crystal  space group  system  lab value  functional  B_0 [GPa]
YGaN2  P-4m2  -  -  PBEsol  138
Mo3Al  Immm  -  -  PBEsol  229
antifluorite Rb2Se  -  at 1 GPa  -  PBEsol  20
In2S3  R-3c  -  In2S3 (I41/amd): bulk modulus 63 GPa (powder, high-pressure X-ray diffraction)  PBEsol  80
HfNiGe  F-43m  -  -  PBEsol  159
InAuCuSb  #156  -  -  PET-OMat-S (machine-learned potential)  79
SrMg2Sb2  P-3m1  -  -  PBEsol  41
Ti2HfC2N  I4mm  -  -  PET-OMat-S (machine-learned potential)  243
AgAl3  #166  -  -  PBEsol  93
RbO3I  #160  -  -  PBEsol  28
NbVFe2Sb2  #115  -  -  PBEsol  180
InAl2P2As  #119  -  -  PET-OMAD-S (machine-learned potential)  71
Mg3PbS4  #221  -  -  PBEsol  70
Be  #194  at 3 GPa  Be (hcp, P63/mmc) at ambient pressure: bulk modulus 115 GPa (powder, 300 K, X-ray diffraction under compression)  PBEsol  134
CaPb2P2  #164  -  -  PET-MAD-S 1.6 (machine-learned potential)  33
Li2CN2  #139  -3% equibiaxial strain in (001)  -  PBEsol  60
Mg8PbSi3  #221  -  -  PBEsol  52
V3Rh  #223  -  -  PBEsol  237
Co2P  Fm-3m  -  -  PBEsol  251
L10 PdAu  -  -  -  PET-OMAD-S (machine-learned potential)  177
TiVCN  #156  -  -  r2SCAN  296
NbWAlC  #186  -  -  PBEsol  206
Y2AsPO8  I-4m2  -  -  PET-OMAD-S (machine-learned potential)  135
alpha-Sc  -  -  bulk modulus 56.7 GPa (298 K)  PBEsol  58